Calculated properties

orthorhombic aluminum niobate (AlNbO4) (#65) was studied in PBE, where its energy of formation equals -2.75 eV per atom.
Within PBE+rVV10L, cubic Ta4C3P (#221) (remark: doubtful: it includes the strain energy of another functional's geometry) is found to have an energy of formation of -0.29 eV per atom.
Within PBE, tetragonal AuPS4 (#82) is found to have an energy of formation of -0.03 eV per atom.
orthorhombic In2AlAs2Sb (#44) was studied in PBEsol, where its energy of formation equals -0.17 eV per atom.
Within PET-MAD-S 1.6+D3(BJ) (machine-learned potential), hexagonal BaSrH3NSe6 (#190) is found to have an energy of formation of -0.59 eV per atom.
monoclinic In2SeS (#11) was studied in PBE+D3(BJ), where its energy of formation equals -0.55 eV per atom.
monoclinic NiCu (#12) was studied in vdW-DF-C09 (remark: doubtful: it includes the strain energy of another functional's geometry), where its energy of formation equals 0.04 eV per atom.
orthorhombic TaV (#65) was studied in PBE, where its energy of formation equals 0.08 eV per atom.
rhombohedral boron subphosphide (B6P) (#166) was studied in r2SCAN+D4, where its energy of formation equals -0.33 eV per atom. Measurements on it find a formation enthalpy of -129.7 kJ/mol, or -0.19204 eV/atom (298 K, from white phosphorus; uncertainty up to 25 kcal/mol; assumed Debye temperature used, vapour equilibrium).
rhombohedral LiAgReI6 (#146) was studied in MACE-MPA-0 (machine-learned potential) (remark: doubtful: it includes the strain energy of another functional's geometry), where its energy of formation equals -0.45 eV per atom.
Within LDA, a sheet of Sb4Se3Te3 (Pm) (1 layer) (remark: doubtful: it includes the strain energy of another functional's geometry) is found to have an energy of formation of -0.07 eV per atom.
monoclinic Si5C3Ge2 (#5) was studied in LDA (remark: doubtful: it includes the strain energy of another functional's geometry), where its energy of formation equals 0.11 eV per atom.
A sheet of In4Ga2Se3S3 was studied in PBE, where its energy of formation equals -0.55 eV per atom.
Within MACE-MPA-0 (machine-learned potential), orthorhombic Sr3CaZn2N4 (#38) is found to have an energy of formation of -0.63 eV per atom.
orthorhombic Ru3RhCo2Al6 (#65) was studied in PBEsol, where its energy of formation equals -0.70 eV per atom.
Within SevenNet-0 (machine-learned potential), Au3In (Pmmn) (remark: doubtful: it relaxed to a cell whose proportions differ from the given one's by over 8%) is found to have an energy of formation of -0.14 eV per atom.
hexagonal YPtGa (#189) was studied in r2SCAN, where its energy of formation equals -1.19 eV per atom.
Within PBEsol, trigonal Ta2Mo2CN3 (#156) is found to have an energy of formation of -0.69 eV per atom.
epsilon-lutetium sulfide was studied in r2SCAN, where its energy of formation equals -2.32 eV per atom.
Within LDA, trigonal potassium hexafluorogermanate (K2GeF6) (#164) (remark: doubtful: it includes the strain energy of another functional's geometry) is found to have an energy of formation of -2.97 eV per atom. Measurements on K2GeF6 (P-3m1) find a formation enthalpy of -2603 kJ/mol (at 298 K, by solution calorimetry).
CaCuP (P63/mmc) was studied in SevenNet-l3i5 (machine-learned potential), where its energy of formation equals -0.88 eV per atom.
Within PBEsol, SrB6 (Pm-3m) is found to have an energy of formation of -0.45 eV per atom. In the lab, SrB6 (Pm-3m) shows a formation enthalpy of -50.4 kcal/mol (298 K).
monoclinic NaLiTaNbO6 (#5) was studied in MACE-MPA-0 (machine-learned potential), where its energy of formation equals -2.68 eV per atom.
Within MACE-MPA-0 (machine-learned potential), HfSnS4 (Pc) is found to have an energy of formation of -0.83 eV per atom.